{"compound": "InSbSTe2", "space_group": "R3m", "system": "on the lattice of BiSbSTe2", "method": "r2SCAN", "calculated min. direct gap [eV]": 0.516}
{"compound": "ordered CdS₀.₇₅Se₀.₂₅", "space_group": "P3m1, no. 156", "method": "HSE06@PBE", "calculated min. direct gap [eV]": 1.638}
{"compound": "Ag2O3", "space_group": "Fdd2", "system": "+2.4% uniaxial strain along [001], other dimensions held", "method": "HSE06@PBE", "calculated min. direct gap [eV]": 1.858}
{"compound": "TiSiC₂", "space_group": "P3m1, no. 156", "system": "ε_biax = -1.2% in the (0001) plane", "method": "HSE06", "calculated min. direct gap [eV]": 1.646}
{"compound": "GaSc₃O₆", "space_group": "R3, no. 146", "system": "ε_biax = -1.5% in the (112̄0) plane", "method": "PBEsol0", "calculated min. direct gap [eV]": 6.994}
{"compound": "CsMgBr3", "space_group": "P63/mmc", "system": "on the lattice of CsCdBr3", "method": "GLLB-SC", "calculated min. direct gap [eV]": 7.447}
{"compound": "indium monosulfide (InS)", "space_group": "P6₃/mmc, no. 194", "method": "LDA (VWN)", "calculated min. direct gap [eV]": 0.538, "expt.": "InS (Pnnm): smallest direct gap 2.45 eV (single crystal, 290 K, electroreflectance)"}
{"compound": "Zr₂BaSrO₆", "space_group": "Pmm2, no. 25", "method": "HSE06@PBE", "calculated min. direct gap [eV]": 5.461}
{"compound": "BaPbHf2O6", "space_group": "P4/mmm", "system": "+0.8% biaxial strain in the (001) plane", "method": "PBE", "calculated min. direct gap [eV]": 3.688}
{"compound": "AlGa₅P₃As₃", "space_group": "Pm, no. 6", "system": "ε_biax = +1.2% in the (010) plane", "method": "LDA", "calculated min. direct gap [eV]": 0.677}
{"compound": "Ag₄FCl₃", "space_group": "P4/mmm, no. 123", "method": "PBE", "calculated min. direct gap [eV]": 2.032}
{"compound": "YTaO4", "space_group": "P-4m2", "method": "revPBE", "calculated min. direct gap [eV]": 2.900, "expt.": "YTaO4 (C2/c): optical gap 5.0 eV (single crystal, absorption edge from Tauc plots of polarized transmittance)"}